Simulation summary

compound & case & functional & cell volume per atom [Å^3/atom] & lab value \\
\hline
rhombohedral aluminum carbide & biaxially strained by +0.5% in the (0001) plane & PBE & 11.8 & unstrained Al4C3 (R-3m): volume 11.42 Å³/atom (diffraction) \\